| formula | space group | functional | volume [Å³ per atom] | expt. |
|---|---|---|---|---|
| K2LiInMo3O12 | P21 | r2SCAN | 16.6 | volume 16.45 Å³/atom (296 K, diffraction) |
| RbLaPd<sub>2</sub>H<sub>6</sub> | C2/c, #15 | r2SCAN | 16.1 | - |
| Hf3InC2 | P63/mmc | r2SCAN | 15.9 | - |
| MnFeRhSi | F-43m | r2SCAN | 12.2 | - |
| BaZn3Sn4O12 | Im-3 | r2SCAN | 11.8 | - |
| Ca<sub>3</sub>Ni<sub>4</sub>Sn<sub>4</sub> | I-43m, #217 | r2SCAN | 20.9 | - |
| NdTaO4 | P21/c | r2SCAN | 13.2 | NdTaO4 (C2/c): volume 13.06 Å³/atom (diffraction) |
| Cu<sub>2</sub>Ga<sub>2</sub>TeSe<sub>3</sub> | C2, #5 | r2SCAN | 23.1 | - |
| Sc<sub>4</sub>SnO | C2/c, #15 | r2SCAN | 19.4 | - |
| PdPtGe<sub>2</sub> | Pmn2<sub>1</sub>, #31 | r2SCAN | 16.3 | - |
| YAu<sub>2</sub>Ga | P6<sub>3</sub>/mmc, #194 | r2SCAN | 20.2 | - |
| ReO<sub>3</sub>Cl | P2<sub>1</sub>/c, #14 | r2SCAN+rVV10 | 17.8 | - |
| KNpO<sub>3</sub> | Pnma, #62 | r2SCAN | 15.9 | - |
| La<sub>6</sub>SbAs<sub>2</sub>Te<sub>3</sub> | C2/m, #12 | r2SCAN+rVV10 | 32.5 | - |
| Li<sub>3</sub>Al<sub>2</sub>RhO<sub>6</sub> | C2/m, #12 | r2SCAN | 8.5 | - |
| K6Tl2Sb3 | C2/c | r2SCAN+rVV10 | 36.5 | volume 36.89 Å³/atom (diffraction) |
| Pb5Bi2S8 | P-3m1 | r2SCAN+rVV10 | 26.1 | - |
| AgNiS4 | P2/c | r2SCAN | 18.8 | - |
| LaFe<sub>2</sub>SiB | I4mm, #107 | r2SCAN | 15.5 | - |
| VMoCoPt | Pmmm, #47 | r2SCAN | 13.5 | - |
| KNa<sub>3</sub>(SeO<sub>3</sub>)<sub>2</sub> | P-3, #147 | r2SCAN | 15.7 | - |
| ZrTiSe3 | C2/m | r2SCAN | 22.3 | - |
| La<sub>2</sub>RuIn | Cmcm, #63 | r2SCAN | 28.9 | - |
| monoclinic CoGe | - | r2SCAN | 13.0 | - |
| FrTiBr3 | C2/m | r2SCAN+U+rVV10 | 33.0 | - |
| TaCoRh | P63/mmc | r2SCAN | 13.8 | - |
| C<sub>6</sub>H<sub>5</sub>Ag<sub>2</sub>ClO<sub>5</sub>S | P2<sub>1</sub>/c, #14 | r2SCAN+rVV10 | 11.5 | volume 12.43 Å³/atom (295 K, diffraction) |
| SrI2 | Pbca | r2SCAN+rVV10 | 41.2 | volume 41.45 Å³/atom (diffraction) |
| Ti<sub>2</sub>Se | C2/m, #12 | r2SCAN | 18.3 | Ti2Se (Pnnm): volume 16.46 Å³/atom (diffraction) |
| InTi4S8 | R-3m | r2SCAN | 21.4 | - |
| LaCu<sub>3</sub>Te<sub>3</sub> | R-3, #148 | r2SCAN+rVV10 | 24.9 | - |
| UHg2Rb2I6 | C2/m | r2SCAN+rVV10 | 45.1 | - |